rev-vdW-DF2 gives monoclinic RuO4 (C2/c, No. 15) (biaxially strained by +1.5% in the (100) plane, cell otherwise fixed) a computed bandgap of 2.36 eV.
SevenNet-l3i5 (machine-learned potential) predicts that orthorhombic Ta2O5 (Pmm2, No. 25) (+0.8% biaxial strain parallel to (001)) (remark: doubtful) has an atomic volume of 12.9 Å3/atom. When unstrained Ta2O5 (Pmmm) is measured, the volume is 12.73 Å³/atom (diffraction).